We ran DFT-r2SCAN on Li8Ti12B32Cl (R-3m) and found that its K_0 is 101 GPa.
We ran DFT-r2SCAN on a Hf2W3Al(11-23) slab (P63/mmc) and found that its surface energy γ is 2.82 J/m².
When KTmZrSe4 (P21/c) is calculated with DFT-HSE06 (remark: 4f levels left out), the computed energy band gap is 1.87 eV.
When HgZn6O7 (P63) is calculated with DD-RSH-CAM with spin-orbit coupling, the computed energy band gap is 2.58 eV.
When Li3Cu4Te4 (P4mm) is calculated with DFT-r2SCAN, the ρ is 5.83 g/cm3, the formation energy ΔE_cp relative to the most competing phases is 23 meV atom⁻¹ and the N(E_F) is 0.48 per eV per atom.
We ran DFT-r2SCAN on RuGaAl (P4/nmm) and found that its cell volume per atom is 13.8 Å³/atom.
We ran r2SCAN+rVV10 on a neutral oxygen vacancy defect (v(O)) in BaSrPdTiO6 (F-43m) and found that its change in net magnetic moment per vacancy is 0.00 μB.
When Rh2O3(II) is calculated with DFT-HSE06, the computed E_g^dir is 2.54 eV. Experimentally, Rh2O3 (III, Pbca) has a band gap of 1.2 eV.
We ran an estimate of Ce³⁺'s light (PBEsol ΔSCF and a learned potential's force constants, scaled to measurement) on LaY(BO3)2 (R-3) and found that its estimated Ce³⁺ 5d→4f emission energy is 3.63 eV.
We ran r2SCAN, for its lowest face on RbTlCa6Nb16O32 (P2) and found that its specific surface energy is 0.26 J/m² and its electron work function is 2.06 eV.
We ran r2SCAN+rVV10 on BaZrSe3 (Pnma) and found that its ρ is 5.64 g/cm3, its formation energy ΔE_cp relative to the most competing phases is -38 meV atom⁻¹ and its E_coh is 5.21 eV/atom.
We ran r2SCAN+rVV10 on DyY3S6 (P21/m) and found that its formation energy is -2.42 eV/atom.
When Zr4BN2 (Cmcm) is calculated with DFT-r2SCAN, the rigidity modulus is 118 GPa and the Young's modulus E is 296 GPa.
We ran DFT-r2SCAN on Rb4Sr4BiV3O16 (P-1) and found that its ρ is 4.66 g/cm3, its formation energy ΔE_cp relative to the most competing phases is 38 meV atom⁻¹ and its E_coh is 5.13 eV/atom.
When V4Mo3Tc (I4/mmm) is calculated with DFT-r2SCAN (remark: metallic, and in good metals electrons carry most of the heat), the Debye sound velocity is 3.55 km s⁻¹, the longitudinal sound velocity along the fastest direction is 7.10 km s⁻¹, the minimum acoustic velocity v_min over all propagation directions is 2.72 km s⁻¹, the polycrystalline acoustic impedance is 56.3 MRayl and the minimum lattice thermal conductivity at room temperature (Cahill model) is 1.04 W/(m K).
When orthorhombic perovskite TbCoO3 is calculated with r2SCAN+U, the rigidity modulus is 110 GPa and the Young's modulus E is 282 GPa.